DFT results

PBE run on K3P [P63/mmc], shear strain of +3.6% between the [1-100] and [0001] directions (remark: doubtful: the gap is so narrow that the bands may be inverted) finished: hole conductivity effective mass (directional harmonic mean) = 1.631 m_e
LDA run on YInGa2O6 [P-3m1], +3% (0001) biaxial strain finished: hole conductivity effective mass (directional harmonic mean) = 1.930 m_e
PBE run on BaTiO3 [C2221], uniaxially strained by +0.5% along [001] finished: hole conductivity effective mass (directional harmonic mean) = 1.789 m_e, elastic strain energy = 0.191 meV per atom, uniaxial stress (+ tensile, − compressive) = 1.116 GPa
LDA run on W2Mo2SSe7 [Pm], under biaxial strain of +4.5% in the (001) plane, other dimensions fixed finished: hole conductivity effective mass (directional harmonic mean) = 0.756 m_e
PBE+D3+SOC run on KSrI3 [P4/mbm] (remark: doubtful) finished: hole conductivity effective mass (directional harmonic mean) = 0.776 m_e
vdW-DF run on NaKNiF4 [I4mm] finished: hole conductivity effective mass (directional harmonic mean) = 1.278 m_e, largest local spin magnetic moment μ_spin = 1.707 Bohr magnetons
rSCAN run on MgTiO3 [C2/m], under biaxial strain of +3% in the (001) plane, other dimensions fixed finished: hole conductivity effective mass (directional harmonic mean) = 2.748 m_e
r2SCAN+D3(BJ) run on Na6CdCl8 [Fm-3m] (remark: doubtful) finished: hole conductivity effective mass (directional harmonic mean) = 2.123 m_e
PBEsol run on In4SeS3 [Pm], +3.6% shear strain between [001] and [010] finished: hole conductivity effective mass (directional harmonic mean) = 0.301 m_e, elastic strain energy = 2.032 meV per atom, shear component of the stress tensor = 0.789 GPa
mBJ run on Li2SbBiO6 [R3] (remark: doubtful) finished: hole conductivity effective mass (directional harmonic mean) = 3.711 m_e
PBEsol run on Cs3Ca2Cl7 [I4/mmm] (remark: doubtful) finished: hole conductivity effective mass (directional harmonic mean) = 2.284 m_e
revPBE run on In2GeSiO7 [Cm] (remark: doubtful) finished: hole conductivity effective mass (directional harmonic mean) = 2.342 m_e
PBEsol run on Sc5B2N7 [C2/m] finished: hole conductivity effective mass (directional harmonic mean) = 0.580 m_e
PBE+D3(BJ) run on SbBN2 [R3] (remark: doubtful) finished: hole conductivity effective mass (directional harmonic mean) = 3.490 m_e
PBEsol run on ZnSnO3 [R32], 5 GPa finished: hole conductivity effective mass (directional harmonic mean) = 1.562 m_e
LDA run on Sn2SSe [Amm2], in the Pb2SSe lattice (remark: doubtful: the gap is so narrow that the bands may be inverted) finished: hole conductivity effective mass (directional harmonic mean) = 0.079 m_e
LDA (VWN) run on ZrSnS2Se2 [P3m1], +2% uniaxial strain along [1-100] finished: hole conductivity effective mass (directional harmonic mean) = 0.497 m_e
GLLB-SC run on Ca2OS [P-4m2] finished: hole conductivity effective mass (directional harmonic mean) = 0.740 m_e
PBEsol run on BaSrF4 [P4/mmm] (remark: doubtful) finished: hole conductivity effective mass (directional harmonic mean) = 3.151 m_e
r2SCAN run on GaAlSb2 [P3m1] finished: hole conductivity effective mass (directional harmonic mean) = 0.128 m_e
r2SCAN run on ZrTi3O8 [Immm], under biaxial strain of +2% in the (001) plane, other dimensions fixed finished: hole conductivity effective mass (directional harmonic mean) = 2.180 m_e, elastic strain energy = 16.44 meV per atom, average of the two in-plane principal stresses (tension taken as positive) = 11.83 GPa
LDA run on NaBiTi2O6 [P4mm], +1% biaxial strain in the (001) plane (remark: doubtful) finished: hole conductivity effective mass (directional harmonic mean) = 1.556 m_e
PBE run on Cd2Zn5S6Se [R3m] finished: hole conductivity effective mass (directional harmonic mean) = 0.429 m_e
PBEsol run on MnZn4S5 [P3m1], -1.6% (11-20) biaxial strain finished: hole conductivity effective mass (directional harmonic mean) = 0.684 m_e, largest local spin magnetic moment μ_spin = 4.444 Bohr magnetons
PBE run on Mg3Zn2O5 [R-3m], -4.5% (0001) biaxial strain finished: hole conductivity effective mass (directional harmonic mean) = 1.122 m_e, elastic strain energy = 46.96 meV per atom, average of the two in-plane principal stresses (tension taken as positive) = -18.24 GPa
PBEsol run on TiSiC2 [P-4m2] finished: hole conductivity effective mass (directional harmonic mean) = 1.221 m_e
r2SCAN run on ZnAlGaSe4 [I-4] finished: hole conductivity effective mass (directional harmonic mean) = 0.404 m_e
r2SCAN+D3(BJ) run on cubic CsPbBr3 [Pm-3m] finished: hole conductivity effective mass (directional harmonic mean) = 0.168 m_e [measured: CsPbBr3 (Pnma): hole mass = 0.24 m_e (single crystal, angle-resolved photoelectron spectroscopy)]
PBE run on MgZn3Sn2Si2N8 [C2], uniaxially strained by +2.4% along [100] finished: hole conductivity effective mass (directional harmonic mean) = 1.193 m_e, elastic strain energy = 4.159 meV per atom, uniaxial stress (+ tensile, − compressive) = 4.567 GPa
WC run on AlGa3P4 [P-43m], -1.2% (001) biaxial strain finished: hole conductivity effective mass (directional harmonic mean) = 0.244 m_e
r2SCAN run on WMoO6 [P21], uniaxially strained by +1.5% along [100] (remark: doubtful: the cells may differ in a second way, such as a distortion that only some of them made, so their differences needn't come from the stated change) finished: hole conductivity effective mass (directional harmonic mean) = 1.669 m_e, elastic strain energy = 0.116 meV per atom
PBE run on TaNbV2O10 [Pm], shear strain of +2.25% between the [010] and [100] directions finished: hole conductivity effective mass (directional harmonic mean) = 2.677 m_e, elastic strain energy = 0.924 meV per atom, shear component of the stress tensor = 0.949 GPa